Calculations on ceria (CeO2) (space group Fm-3m) (biaxial ε∥ = +0.5%, (111) plane) with DFT (PBEsol) (remark: without LO-TO splitting) yield a highest zone-center phonon frequency of 432 cm-1. Measurements on unstrained CeO2 (cubic fluorite, Fm-3m) find a highest zone-centre phonon of 462 cm⁻¹ (powder, Raman spectroscopy). With r2SCAN meta-GGA, we obtain for monoclinic PbZrO3 (space group P21/m) (at p = 4 GPa) (remark: without LO-TO splitting) a highest zone-center phonon frequency of 666 cm-1. Calculations on tetragonal Sn4GeTe5 (space group I4) with PET-OMat-S (machine-learned potential) (remark: without LO-TO splitting) yield a highest zone-center phonon frequency of 135 cm-1. Calculations on trigonal Cd4Hg2STe5 (space group P3m1) (biaxial ε∥ = +2%, (0001) plane) with Stillinger-Weber (force field) (remark: without LO-TO splitting) yield a highest zone-center phonon frequency of 299 cm-1.